First-principles data

With DFT (r2SCAN), we obtain for Al$_2$ZnTa (No. 123) a speed of sound (longitudinal, polycrystalline) of 5.561 km/s, a transverse elastic wave velocity in the polycrystal of 3.217 km/s and a Debye temperature from elastic wave velocities of 428.9 K.

Calculations on Al$_4$Ni$_2$CoFeIr$_4$Zr$_4$ (No. 121) (+1.5% biaxial strain in the (001) plane) with DFT (PBEsol) yield a calculated energy gap of 0.00 eV.

With DFT (r2SCAN), we obtain for Rh$_2$Nb (No. 227) a formation energy of -0.20 eV atom⁻¹.

With hybrid DFT (HSE06), we obtain for ZnSn$_2$MgO$_4$ (No. 25) a calculated energy gap of 0.54 eV.

Calculations on NbSBr$_2$ (No. 5) with r2SCAN+D3(BJ) yield a CBM effective mass of 1.88 m₀.

With r2SCAN+D3(BJ), we obtain for TeAsI (No. 11) a CBM effective mass of 0.24 m₀.

With hybrid DFT (HSE06), we obtain for PtAuBi2 (P-3m1) a formation energy of -0.25 eV atom⁻¹.

Calculations on Sn$_3$SrBa$_2$O$_9$ (No. 65) with SevenNet-l3i5 (machine-learned potential) yield a volume of 14.4 Å^3/atom.

Calculations on alpha-Y2Si2O7 (P-1) with DFT (PBEsol) yield a total (electronic + ionic) dielectric constant of 13.7.

Calculations on Cr$_2$CuS$_4$ (No. 12) with DFT (PBEsol) (remark: not the ground state) yield a shortest interatomic distance involving Cu of 2.328 angstrom.

Calculations on Cd3Hg3Se5Te (P3m1) with DFT (PBEsol) yield a lowest optical phonon frequency at Γ (imaginary shown as negative) of 16.22 cm^-1.

Calculations on ordered Ba$_{0.5}$Sr$_{0.5}$O (No. 123) with DFT (PBEsol) yield a volume of 18.9 Å^3/atom.

With GW (G0W0@r2SCAN), we obtain for Hg$_2$Cu$_2$Ca$_3$P$_4$ (No. 164) (remark: doubtful) a calculated minimum direct band gap of 0.618 eV.

Calculations on Cu$_3$PtTi$_4$ (No. 25) with PET-OMat-S (machine-learned potential) yield a volume of 14.8 Å^3/atom.

With rev-vdW-DF2, we obtain for ordered TaW$_{0.8}$Mo$_{0.2}$ (No. 123) a DOS within ~0.2 eV of E$_F$ of 0.696 states/eV per atom.

With r2SCAN+D3(BJ), we obtain for ZrSe$_3$ (No. 11) (+1.5% shear strain between [010] and [100]) a total energy per atom referenced to zero strain of 0.447 meV/atom and a shear stress σ$_s$ of 0.400 GPa.

Calculations on Mn3Co2PtRu2 (Fmm2) with PBEsol+DMFT (remark: not the ground state) yield a largest long-lived d-shell local moment in the paramagnetic state of 2.109 μ_B and a largest instantaneous d-shell magnetic moment of 2.836 μ_B.

Calculations on MgCd5Se2Te4 (P3m1) with DFT (r2SCAN) yield a volume of 32.8 Å^3/atom.

With DFT (r2SCAN), we obtain for CrIrPd6 (P4/mmm) (remark: doubtful) a transverse elastic wave velocity in the polycrystal of 2.411 km/s and a Debye temperature from elastic wave velocities of 328.1 K.

With optPBE-vdW, we obtain for HgZn$_2$Se$_2$Te (No. 8) a volume of 28.1 Å^3/atom.

With r2SCAN+D3(BJ), we obtain for HfMo3S6Te2 (P3m1) a volume of 20.5 Å^3/atom.

With DFT (r2SCAN), we obtain for Zr4Mo2C3 (P3m1) (on the lattice of Ta4Mo2C3) a calculated energy gap of 0.00 eV.

With DFT (PBEsol), we obtain for Co$_2$N (No. 58) a lattice parameter a of 4.224 angstrom, a b-axis lattice constant of 4.484 angstrom, a c of 2.792 angstrom, a density ρ of 8.284 g/cc and a mean nearest-neighbour (NN) spacing of 1.848 angstrom. In experiments on Co2N (Pnnm), a = 4.606 Å (X-ray powder photographs, on the paper's own axes) and the density is 7.66 g/cm³ (X-ray density).

Calculations on Pt$_6$MnCd$_5$ (No. 71) with DFT (r2SCAN) yield a formation energy of -0.45 eV atom⁻¹.

With r2SCAN+D3(BJ), we obtain for Sn$_3$Hf$_2$Te$_{10}$ (No. 164) (+2% biaxial strain in the (0001) plane) a volume of 32.5 Å^3/atom.

With hybrid DFT (HSE06), we obtain for CaCsSbCl$_6$ (No. 149) (+1% biaxial strain in the (0001) plane) a calculated minimum direct band gap of 4.454 eV, a median of the optical transition energies of 9.102 eV, a total energy per atom referenced to zero strain of 0.542 meV/atom and an average in-plane stress (σ$_{xx}$ + σ$_{yy}$)/2 (tensile > 0) of 0.274 GPa.

Calculations on Bi$_3$SbTe$_6$ (No. 160) with DFT (r2SCAN) yield a calculated energy gap of 0.58 eV.

Calculations on TaMn4PtC2 (Immm) with DFT (PBEsol) yield a DOS within ~0.2 eV of E$_F$ of 0.992 states/eV per atom, a spin polarisation near the Fermi level of -3.30 % and a maximum atom-resolved spin moment of 0.270 μ_B.

Calculations on Al$_2$Co$_2$Si (No. 164) with DFT (r2SCAN) yield a DOS within ~0.2 eV of E$_F$ of 0.588 states/eV per atom, a G$_{VRH}$ of 105.8 GPa, a Young's modulus E in the Hill approximation of 264.3 GPa, a c$_{11}$ of 312.8 GPa, a c$_{12}$ of 136.5 GPa and a c$_{13}$ of 89.34 GPa.

Calculations on RhCu2 (Cmcm) with AM05 yield a DOS within ~0.2 eV of E$_F$ of 1.068 states/eV per atom.

With PBEsol+D3(BJ), we obtain for C$_5$H$_8$BrIN$_2$OTe (No. 2) (remark: doubtful) a harmonic mean of the directional hole effective masses of 3.425 m₀.

Calculations on Cs2Ca2PAs (P4mm) with DFT (PBEsol) yield a CBM effective mass of 0.51 m₀.